Simulation summary

crystal  space group  case  functional  result  observed
CsCl-type RuAl  -  (310) surface  r²SCAN  E_vac − EF 4.2 eV  -
KPF6  R-3  -  r²SCAN  ρ 2.95 g cm⁻³; E_hull (compound itself excluded from the hull) -194 meV/atom; atomization energy per atom 4.21 eV atom⁻¹  KPF6 (phase not stated): density 2.55 g/cm³ (298 K)
S1 Se1 Si1  P21/c  -  HSE06+D3  total magnetic moment per atom 0.0 μB per atom  -
Al4 Ge1 O8  C2/m  (20-1) surface  r²SCAN  ionization energy 8.4 eV  -
Mn1 Ni5  Cmmm  -  r2SCAN+DMFT at 600 K with a fixed double counting  spectral weight on magnetic ions normalised to the total at the poorer edge of the DMFT energy gap, assigned 0 if there is no gap or a broad band sets it 0.00 %  -
Ba3 Ni2 O6  I4/mmm  -  r²SCAN  bulk modulus B 104 GPa  -
Ruddlesden-Popper Ca3Ti2O7  -  -  an optimally tuned hybrid  calculated band gap Eg 4.6 eV  band gap 3.94 eV (single crystal, 300 K, optical absorption)
Re2Co3Al  Cmmm  -  r²SCAN  ΔEf -0.1 eV atom⁻¹  -
Mn3 Pd5 Sn2  R-3m  (01-18) surface  r²SCAN  E_vac − EF 4.1 eV  -
Co4 Fe3 Mn1  Im-3m  compare: elements  RPBE  V_RPBE 11.96 Å³/atom; RPBE formation energy -0.102 eV atom⁻¹; maximum local magnetic moment (RPBE) 3.11 μB  -
Be1 Ga1 Ta1  P63/mmc  -  r²SCAN  V/N 13 Å³/atom  -
SrZrSi2O7  P21/c  -  r²SCAN  ΔEf -3.3 eV atom⁻¹  -
nickelphosphide (Ni3P)  -  -  r²SCAN  total magnetic moment per atom 0.0 μB per atom  -
Ca4 Cu3 Pd1  Pmm2  -  r²SCAN  total magnetic moment per atom 0.0 μB per atom  -
Cd1 Cu9 O26 Rb2 V6  Pm  -  r2SCAN+U  shear modulus 27 GPa; modulus of elasticity 73 GPa  -
Ni3Sn-type Sc3In  -  -  r²SCAN  ΔEf -0.4 eV atom⁻¹  -
K1 Ni4 Sb12  Im-3  -  r²SCAN  ρ 7.22 g cm⁻³; E_hull (compound itself excluded from the hull) 25 meV/atom; atomization energy per atom 3.11 eV atom⁻¹; DOS at EF 0.67 per eV per atom  -
epsilon-Co3N  -  -  r²SCAN  ΔEf 0.2 eV atom⁻¹  -
Sc1 Tc2 W1  Fm-3m  -  r2SCAN+DMFT at 600 K with a fixed double counting  spectral weight on magnetic ions normalised to the total at the poorer edge of the DMFT energy gap, assigned 0 if there is no gap or a broad band sets it 0.00 %  -
Ga2 Hf5 N3  R-3m  -  r²SCAN  ρ 12.22 g cm⁻³; E_hull (compound itself excluded from the hull) 49 meV/atom; atomization energy per atom 6.53 eV atom⁻¹; DOS at EF 0.30 per eV per atom  -
Mg1 Mn8 O30 Si10  P1  (1-11) surface  r²SCAN  surface energy σ 0.9 J m⁻²  -
Bi14 O24 S1  Cm  -  HSE  calculated smallest valence-to-conduction band separation at the same k-point 3.89 eV  -
Cr6 O11  P-1  -  HSE  total magnetic moment per atom 0.8 μB per atom  -
pyrite-type NiAs2  Pa-3  -  PBEsol+DMFT at 600 K with a fixed double counting  spectral weight on magnetic ions normalised to the total at the poorer edge of the DMFT energy gap, assigned 0 if there is no gap or a broad band sets it 0.00 %  -
Ba7 O24 Sr1 Ti8  I4mm  (211) surface  r2SCAN+U  surface energy σ 1.1 J m⁻²  -
D022 VAl3  -  -  r²SCAN  ρ 3.79 g cm⁻³; E_hull (compound itself excluded from the hull) -108 meV/atom; atomization energy per atom 4.20 eV atom⁻¹; DOS at EF 0.17 per eV per atom  -
Au3 Ge1 Sr1  P4/nmm  (101) surface  r²SCAN  surface energy σ 0.7 J m⁻²  -
Cu1 Ge1 Li1  P-6m2  -  r²SCAN  ΔEf -0.2 eV atom⁻¹  -
Al3 Zr2  Fdd2  (151) surface  r²SCAN  surface energy σ 1.8 J m⁻²  -
Ca1 Ge1 Li2 O4  I-42m  (101) surface  r²SCAN  surface energy σ 1.1 J m⁻²  -
Ni2 O4 Ti1  Fd-3m  -  r²SCAN  ρ 5.29 g cm⁻³; E_hull (compound itself excluded from the hull) 0 meV/atom; atomization energy per atom 5.72 eV atom⁻¹  -
Co1 La1 O3  C2/c  -  HSE  maximum local moment m_max 3.02 μB; volume magnetization μ0M 0.41 T  Co1 La1 O3 (phase not stated): saturation moment per atom 0.14 μB (epitaxial film under tensile strain)